* D022 Al₃Nb, under uniaxial strain of -1.5% in the [100] direction: r2SCAN (remark: without LO-TO splitting) highest zone-center phonon 373 cm⁻¹
* Si₃Sn [Pmmn], at the lattice parameters of GeSi₃: r2SCAN (remark: without LO-TO splitting) highest zone-center phonon 571 cm⁻¹
* NiAs-type AlAs [P63/mmc], +1% uniaxial strain along [0001]: r2SCAN (remark: without LO-TO splitting) highest zone-center phonon 401 cm⁻¹; vs observed: unstrained AlAs (zinc blende, F-43m): highest zone-centre phonon = 363 cm⁻¹ (Raman)
* PbV2O6 [C2/m]: PET-OMat-S (machine-learned potential) (remark: without LO-TO splitting) highest zone-center phonon 926 cm⁻¹
* ZrZn5 [Cmmm]: PBEsol (remark: without LO-TO splitting) highest zone-center phonon 231 cm⁻¹
* NSc₂ [P6₃mc], +1.2% isotropic strain within the (112̄0) plane: r2SCAN (remark: without LO-TO splitting) highest zone-center phonon 458 cm⁻¹
* HfTa2V3C6 [P4/mmm]: PET-MAD-S 1.6 (machine-learned potential) (remark: without LO-TO splitting) highest zone-center phonon 712 cm⁻¹
* BiIn₂ScTe₆ [Cm]: r2SCAN+D3(BJ) (remark: without LO-TO splitting) highest zone-center phonon 222 cm⁻¹
* AuO₂Y [R3̄m]: PBEsol (remark: without LO-TO splitting) highest zone-center phonon 657 cm⁻¹
* Au₂PRbSe₄ [I222]: HISS+SOC (remark: without LO-TO splitting) highest zone-center phonon 459 cm⁻¹
* Al₄CaMg [F4̄3m]: PBEsol (remark: without LO-TO splitting) highest zone-center phonon 387 cm⁻¹
* Ga₂STe [P6₃mc], +0.8% isotropic strain within the (0001) plane: MACE-MPA-0+D3(BJ) (machine-learned potential) (remark: without LO-TO splitting) highest zone-center phonon 284 cm⁻¹
* AsBa₄I₅ [C2/m]: PBEsol (remark: without LO-TO splitting) highest zone-center phonon 127 cm⁻¹
* AlN₆Y₅ [Cmmm], at the lattice parameters of Sc₅AlN₆: PBEsol (remark: without LO-TO splitting) highest zone-center phonon 723 cm⁻¹
* Au₄Sc [I4/m]: SG4 (remark: without LO-TO splitting) highest zone-center phonon 226 cm⁻¹
* Ti2Ge5C7 [R3m]: PBEsol (remark: without LO-TO splitting) highest zone-center phonon 761 cm⁻¹
* Al₂AsIn₂N₃ [Cmm2], at a pressure of 3 GPa: PET-OMat-S (machine-learned potential) (remark: without LO-TO splitting) highest zone-center phonon 613 cm⁻¹
* Hg₃S₅Zn₂ [Imm2]: PET-MAD-S 1.6 (machine-learned potential) (remark: without LO-TO splitting) highest zone-center phonon 307 cm⁻¹
* Cu₂HfSe₄Zn [I4̄2m]: PBEsol (remark: without LO-TO splitting) highest zone-center phonon 237 cm⁻¹
* Cu₂Se₃SnTeZn [Cm], +2.4% isotropic strain within the (001) plane: PET-MAD-S 1.6 (machine-learned potential) (remark: without LO-TO splitting) highest zone-center phonon 204 cm⁻¹
* C₆HfSi₂Ti₃ [P3m1], -1.5% isotropic strain within the (0001) plane: r2SCAN (remark: without LO-TO splitting) highest zone-center phonon 819 cm⁻¹
* B3 BeS, -2% isotropic strain within the (110) plane: PBEsol (remark: without LO-TO splitting) highest zone-center phonon 609 cm⁻¹
* Al₃As₃GaP [Cm], at the lattice parameters of GaAl₃PSb₃: r2SCAN (remark: without LO-TO splitting) highest zone-center phonon 329 cm⁻¹
* SrAu2MgSn [I-4m2]: HSE06 (remark: without LO-TO splitting) highest zone-center phonon 216 cm⁻¹